Simulation summary

According to r²SCAN+rVV10, Ba2 N1 Ru1 Zn1 [P4/mmm] has a modulus of rigidity (G) of 30.6 GPa, a Young's modulus (Y) of 78.9 GPa, a Poisson's ratio ν of 0.29, a crystal density of 6.10 g/cm^3, a bulk modulus B of 55.6 GPa and an A_U of 3.8.

According to r²SCAN+rVV10, alpha-beryllium dichloride [Ibam] has a modulus of rigidity (G) of 8.2 GPa, a Young's modulus (Y) of 20.5 GPa, a Poisson's ratio ν of 0.25, a crystal density of 2.04 g/cm^3, a bulk modulus B of 11.2 GPa and an A_U of 3.8. In experiments on it, the density is 1.9 g/cm³ (orthorhombic).

According to r²SCAN+U, K2Mn3(HPO3)4 [R-3m] has a modulus of rigidity (G) of 29.2 GPa, a Young's modulus (Y) of 77.2 GPa, a Poisson's ratio ν of 0.32, a crystal density of 3.10 g/cm^3, a bulk modulus B of 64.8 GPa and an A_U of 1.7.

At the r²SCAN level, B10 Nd2 Ni1 [Pbam] shows a modulus of rigidity (G) of 150 GPa, a Young's modulus (Y) of 357 GPa, a Poisson's ratio ν of 0.19, a crystal density of 5.73 g/cm^3, a bulk modulus B of 191 GPa and an A_U of 0.36.

At the r²SCAN level, Au1 C1 Co1 Y2 [P4/mmm] shows a modulus of rigidity (G) of 57.9 GPa, a Young's modulus (Y) of 149 GPa, a Poisson's ratio ν of 0.28, a crystal density of 8.14 g/cm^3, a bulk modulus B of 114 GPa and an A_U of 1.0.

At the r²SCAN level, In2 Ni1 Y1 [Cmcm] shows a modulus of rigidity (G) of 46.5 GPa, a Young's modulus (Y) of 119 GPa, a Poisson's ratio ν of 0.28, a crystal density of 7.61 g/cm^3, a bulk modulus B of 88.6 GPa and an A_U of 0.82.

According to r²SCAN, Sc2ZrNi9 [R-3m] has a modulus of rigidity (G) of 76.3 GPa, a Young's modulus (Y) of 200 GPa, a Poisson's ratio ν of 0.31, a crystal density of 7.62 g/cm^3, a bulk modulus B of 177 GPa and an A_U of 0.24.

According to r²SCAN, Y2Rh12P7 [P-3] has a modulus of rigidity (G) of 81.2 GPa, a Young's modulus (Y) of 216 GPa, a Poisson's ratio ν of 0.33, a crystal density of 8.94 g/cm^3, a bulk modulus B of 210 GPa and an A_U of 0.15.

At the r²SCAN+rVV10 level, AgInGeSe4 [I-4] shows a modulus of rigidity (G) of 18.3 GPa, a Young's modulus (Y) of 47.1 GPa, a Poisson's ratio ν of 0.29, a crystal density of 5.59 g/cm^3, a bulk modulus B of 37.2 GPa and an A_U of 1.0.

At the r²SCAN level, Pd2Pt9Sb [P4/mmm] shows a modulus of rigidity (G) of 44.8 GPa, a Young's modulus (Y) of 126 GPa, a Poisson's ratio ν of 0.41, a crystal density of 18.5 g/cm^3, a bulk modulus B of 234 GPa and an A_U of 0.53.

At the r²SCAN+rVV10 level, PbTiO3 [C2/m] shows a modulus of rigidity (G) of 38.1 GPa, a Young's modulus (Y) of 99.9 GPa, a Poisson's ratio ν of 0.31, a crystal density of 7.37 g/cm^3, a bulk modulus B of 76.8 GPa and an A_U of 2.9. Measurements on PbTiO3 (P4mm) find a Young's modulus of 81 GPa (298 K) and a density of 7.72 g/cm³ (ceramic). Measurements on PbTiO3 (phase not stated) find a Poisson's ratio of 0.2 (approximate, ceramic with PbTiO3 main phase). Measurements on PbTiO3 (tetragonal perovskite, P4mm) find a bulk modulus of 88 GPa (single crystal, Brillouin light scattering).

At the r²SCAN level, Y3Rh2Ga9 [Immm] shows a modulus of rigidity (G) of 67.0 GPa, a Young's modulus (Y) of 167 GPa, a Poisson's ratio ν of 0.24, a crystal density of 7.41 g/cm^3, a bulk modulus B of 108 GPa and an A_U of 0.33.

According to r²SCAN, Ca2Zn3Al [Cm] has a modulus of rigidity (G) of 33.2 GPa, a Young's modulus (Y) of 82.0 GPa, a Poisson's ratio ν of 0.23, a crystal density of 3.97 g/cm^3, a bulk modulus B of 50.9 GPa and an A_U of 0.39.

According to r²SCAN, chromium(III) nitride [F4̄3m] has a modulus of rigidity (G) of 96.5 GPa, a Young's modulus (Y) of 253 GPa, a Poisson's ratio ν of 0.31, a crystal density of 5.18 g/cm^3, a bulk modulus B of 222 GPa and an A_U of 0.27. Experimentally, CrN (Fm-3m) has a Young's modulus of 400 GPa (298 K) and a Poisson's ratio of 0.22 (film). Experimentally, CrN (NaCl type, Fm-3m) has a density of 6.1 g/cm³ (X-ray density, X-ray powder diffraction). Experimentally, CrN (Pnma) has a bulk modulus of 243 GPa (zero-pressure modulus from compression).

According to r²SCAN+rVV10, ordered HfSe₁.₅S₁.₅ [Pm] has a modulus of rigidity (G) of 23.1 GPa, a Young's modulus (Y) of 58.0 GPa, a Poisson's ratio ν of 0.25, a crystal density of 6.39 g/cm^3, a bulk modulus B of 34.5 GPa and an A_U of 3.1.

At the r²SCAN level, F5 Sr2 [Ibam] shows a modulus of rigidity (G) of 38.5 GPa, a Young's modulus (Y) of 98.7 GPa, a Poisson's ratio ν of 0.28, a crystal density of 4.58 g/cm^3, a bulk modulus B of 73.6 GPa and an A_U of 0.16.

At the r²SCAN level, Ni2 W1 Zn1 [P4/mmm] shows a modulus of rigidity (G) of 97.0 GPa, a Young's modulus (Y) of 253 GPa, a Poisson's ratio ν of 0.30, a crystal density of 12.4 g/cm^3, a bulk modulus B of 214 GPa and an A_U of 1.2.

At the r²SCAN+rVV10 level, C₁₄H₆Ag₂N₂NiO₁₀ [P1̄] shows a modulus of rigidity (G) of 12.0 GPa, a Young's modulus (Y) of 31.8 GPa, a Poisson's ratio ν of 0.32, a crystal density of 2.90 g/cm^3, a bulk modulus B of 26.9 GPa and an A_U of 3.1.

At the r²SCAN level, Ca2 Mg2 Sr1 [P2₁/m] shows a modulus of rigidity (G) of 9.8 GPa, a Young's modulus (Y) of 25.6 GPa, a Poisson's ratio ν of 0.30, a crystal density of 2.00 g/cm^3, a bulk modulus B of 21.5 GPa and an A_U of 4.2.

At the r²SCAN level, Ca1 O5 Ti2 [Pmmn] shows a modulus of rigidity (G) of 47.3 GPa, a Young's modulus (Y) of 117 GPa, a Poisson's ratio ν of 0.23, a crystal density of 3.49 g/cm^3, a bulk modulus B of 58.6 GPa and an A_U of 1.9.

At the r²SCAN+rVV10 level, Al1 Sr3 Zn1 [Cmcm] shows a modulus of rigidity (G) of 15.4 GPa, a Young's modulus (Y) of 37.7 GPa, a Poisson's ratio ν of 0.22, a crystal density of 3.41 g/cm^3, a bulk modulus B of 22.5 GPa and an A_U of 0.21.

According to r²SCAN+U+rVV10, Cl8 Ge1 Mn3 [R3̄m] has a modulus of rigidity (G) of 12.1 GPa, a Young's modulus (Y) of 31.0 GPa, a Poisson's ratio ν of 0.28, a crystal density of 3.06 g/cm^3, a bulk modulus B of 20.4 GPa and an A_U of 2.2.

According to r²SCAN, Mo1 V1 W2 [Immm] has a modulus of rigidity (G) of 125 GPa, a Young's modulus (Y) of 326 GPa, a Poisson's ratio ν of 0.30, a crystal density of 14.1 g/cm^3, a bulk modulus B of 278 GPa and an A_U of 0.18.

According to r²SCAN, La3 Mg2 Zn1 [P4/mmm] has a modulus of rigidity (G) of 20.1 GPa, a Young's modulus (Y) of 51.2 GPa, a Poisson's ratio ν of 0.28, a crystal density of 4.94 g/cm^3, a bulk modulus B of 38.2 GPa and an A_U of 3.0.